Calculated properties

Compound	Space group	Case	Method	Remark	Electron affinity [eV]	lab value
alpha-quartz germanium(IV) oxide	-	(0001) surface, t_film = 5.6 Å	PBE+D3(BJ)	-	5.57	-
PbSnS2	P2_1/m	2D slab, thickness 1 layer	hybrid DFT (HSE06)	doubtful	2.98	-
PbFCl-type BaFI	-	(100) surface, t_film = 4.6 Å	DFT-PBE	-	1.60	-
Ga3AlN4	P3m1	(11-20) surface, 7.9 Å film	AM05	-	3.61	-
sphalerite zinc telluride	-	(110) surface, t_film = 8.7 Å	DFT-PBE	-	3.48	ZnTe (F-43m): electron affinity 3.5 eV (approximate value)
ScGe2SbSe5	P3m1	2D slab, thickness 1 layer	DFT (LDA)	doubtful	4.43	-
InGaSSe	R3m	2D slab, 2 monolayers	HSE06@PBE	doubtful	4.41	-
HfSnO4	Cmmm	(010) surface, t_film = 13.6 Å	HSE06@PBE	-	5.06	-
gallium monotelluride (GaTe)	R3m	2D slab, thickness 1 layer	DFT (LDA)	-	3.97	-
trigonal tellurium	P3_121	(0001) surface, t_film = 6.0 Å	PBEsol+D3	-	4.97	Te (P3121): electron affinity 4.6 eV
WSe2	-	sheet	DFT (LDA)	-	3.69	-
In3NPAs	P3m1	(11-20) surface, t_film = 4.0 Å	DFT-PBE	-	3.86	-
TaSi2C2Sn	P3m1	(11-20) surface, 6.2 Å film	DFT-PBE	-	4.60	-
gallium monoselenide (GaSe)	C2/m	2D slab, 3 monolayers	r²SCAN+D3(BJ)	-	3.75	GaSe (phase not stated): electron affinity 3.35 eV
scandium trichloride (ScCl3)	R-3	2D slab, 3 monolayers	DFT (LDA)	-	4.63	-
MgCd2C3N6	C2/m	(010) surface, 5.2 Å film	DFT (LDA)	-	3.24	-
AlBN2	-	2D slab	DFT-PBEsol	-	1.98	-
2H-tungsten(IV) sulfide	P6_3/mmc	2D slab, thickness 1 layer	DFT (r2SCAN)	-	3.87	WS2 (R3m): electron affinity 3.62 eV (film, 1 layer, inverse photoemission with UPS)
lead(II) metavanadate (PbV2O6)	C2/m	2D slab, 2 monolayers	rev-vdW-DF2	-	5.80	-
α-caesium chloride	-	(110) surface, t_film = 17.3 Å	DFT-PBEsol	-	0.93	-
Mo3Se2S4	-	sheet	r²SCAN+rVV10	-	4.23	-
GST225 (Ge2Sb2Te5)	Cm	(010) surface, t_film = 12.0 Å	DFT-PBEsol	-	4.19	-
In3Ga2As4Sb	Imm2	(100) surface, 4.2 Å film	DFT-PBE	-	3.78	-
SnSi5	Imm2	(010) surface, 5.9 Å film, hydrogen-capped	HSE06@PBE	-	2.89	-